First-principles data

[LDA] Al2Ti (#63): volume = 15.4 Å³ per atom [measured: Al2Ti (Cmmm): volume 16.09 Å³/atom (diffraction)]
[PET-OMat-S+D3(BJ) (machine-learned potential)] CdCl2-type Br2Cd, (0001) in-plane biaxial strain of -1.2%: volume = 28.8 Å³ per atom